YPb$_{3}$ (Pm$\bar{3}$m) / RPBE / lowest q = 0 optical phonon frequency ν$_{opt}$ (minus sign if imaginary): 60.88 cm^-1
CdZrCSe (P3m1), +1% axial strain in the [0001] direction / PBE+D2 / average volume per atom: 22.2 A^3/atom
Cs2MgH2F2 (I4/mmm) / DFT (PBEsol) / average volume per atom: 18.5 A^3/atom
BaEuHf$_{2}$O$_{6}$ (P4/mmm) / PET-OMat-S (machine-learned potential) / average volume per atom: 14.5 A^3/atom
CsCl-type ScPt / DFT (PBE) / D(E) averaged from about 0.2 eV below to about 0.2 eV above E$_{F}$: 0.594 states/eV per atom / average v$_{F}$: 7.515 10⁵ m/s
WSSe (R3m) / PET-OMAD-S (machine-learned potential) (remark: doubtful: it includes the strain energy of another functional's geometry) / E$_{f}$: -0.74 eV/atom
rock-salt sodium bromide / DFT (PBE) / average volume per atom: 27.6 A^3/atom [expt.: volume = 26.65 Å³/atom (305 K, diffraction)]
Sm$_{2}$FeAl (Pbcm) / DFT (PBE) / E$_{f}$: -0.10 eV/atom